Calculated properties

Cd8Te3Se5 (Cm) | LDA (remark: doubtful: it includes the strain energy of another functional's geometry) | formation energy from the elements: -0.30 eV per atom
intermetallic Nb<sub>3</sub>V<sub>2</sub>W<sub>3</sub> (#71) | PBEsol | compression modulus: 232 GPa
wurtzite beryllia (#186) | PET-MAD-S 1.6 (machine-learned potential) | atomic volume: 6.8 Å^3/atom; vs measured: volume 6.90 Å³/atom (diffraction)
magnesium cadmium selenide Mg<sub>3</sub>Cd<sub>4</sub>Se<sub>7</sub> (#160), on the lattice of Mg3Zn4Se7 | r²SCAN | average nearest-neighbour interatomic distance: 2.496 Å | avg. NN distance at the Cd site (4 neighbors): 2.535 Å